DFT results

| crystal | space group | case | method | remark | result | lab value |
|---|---|---|---|---|---|---|
| MnAt2 | C2/m | neutral interstitial manganese, supercell size: 36 atoms | DFT-HSE06 | - | computed widest gap near the Fermi level 1.652 eV; net spin moment of the cell 5 μB; largest spin moment on one atom 4.553 μB | - |
| Pb7S3Se4 | Cm | chlorine on the selenium site (site 1 of 4), 1 in every 12 substituted | vdW-DF-C09 | - | computed widest gap near the Fermi level 0.440 eV; computed gap between filled and empty levels 0.000 eV | - |
| Rb2PbTe2 | Ibam | - | DFT-HSE06 | - | computed widest gap near the Fermi level 1.910 eV; computed gap between filled and empty levels 1.910 eV | - |
| TlGeVCl6 | P312 | neutral Li interstitial, 27-atom cell | LC-ωPBE | doubtful: the run may have ended in a false, metastable or unconverged electronic or spin state | computed widest gap near the Fermi level 3.215 eV; computed gap between filled and empty levels 0.000 eV; largest spin moment on one atom 2.138 μB | - |
| Rb2AsP2 | Fmmm | neutral P-on-As antisite, 50-atom cell | B1WC | - | computed widest gap near the Fermi level 1.459 eV; computed gap between filled and empty levels 1.459 eV | - |
| Mg2Ag4Ga2OF13 | Pm | pair in the far arrangement | PBE0 | - | computed widest gap near the Fermi level 2.424 eV; computed gap between filled and empty levels 1.698 eV | - |
| SrV2O5 | Pmmn | iron on the vanadium site, 1 in every 8 substituted | DFT-HSE06 | - | computed widest gap near the Fermi level 1.429 eV; computed gap between filled and empty levels 0.168 eV; net spin moment of the cell 3 μB; largest spin moment on one atom 4.036 μB | - |
| chalcopyrite ZnSnP2 | I-42d | Ge substituting for Sn, 1 in 10 | HSE12s+SOC | - | computed widest gap near the Fermi level 1.800 eV; computed gap between filled and empty levels 1.800 eV | undoped ZnSnP2 (chalcopyrite, I-42d): band gap = 1.66 eV (at Γ) |
| tetragonal LaVO4 | I41/amd | Na substituting for La, 1 in 6 | DFT-PBEsol | - | computed widest gap near the Fermi level 3.045 eV; computed gap between filled and empty levels 0.000 eV | undoped LaVO4 (monoclinic monazite, P21/c): band gap = 3.5 eV (powder) |
| ordered Sn0.5Ge0.5Se | - | neutral germanium vacancy (site 1 of 2) in a sheet, supercell size: 32 atoms | DFT-HSE06 | doubtful: the k-mesh, or the interpolation on it, may be too coarse | computed widest gap near the Fermi level 0.798 eV | - |
| ordered Mg0.125Cd0.375Zn0.5O | Pm | nitrogen on the oxygen site (site 8 of 8), 1 in every 16 substituted | DFT-HSE06 | - | computed widest gap near the Fermi level 1.598 eV; computed gap between filled and empty levels 1.598 eV; net spin moment of the cell 1 μB; largest spin moment on one atom 0.650 μB | - |
| Ba2GeSe4 | P21/m | - | ωB97X | - | computed widest gap near the Fermi level 7.221 eV; computed gap between filled and empty levels 7.221 eV | - |
| InAl2P3 | P3m1 | - | DFT-HSE06 | - | computed widest gap near the Fermi level 1.953 eV; computed gap between filled and empty levels 1.953 eV | - |
| SnSb2Te4 | R-3m | sodium on the tin site, 1 in every 4 substituted | DFT-HSE06 | - | computed widest gap near the Fermi level 0.639 eV; computed gap between filled and empty levels 0.000 eV | - |
| Cu3Au-type Pd3Sn | - | - | CAM-B3LYP | doubtful | computed widest gap near the Fermi level 1.379 eV; computed gap between filled and empty levels 1.379 eV | - |
| MgAuF5 | P-1 | neutral gold vacancy, supercell size: 28 atoms | DFT-HSE06 | doubtful | computed widest gap near the Fermi level 2.445 eV | - |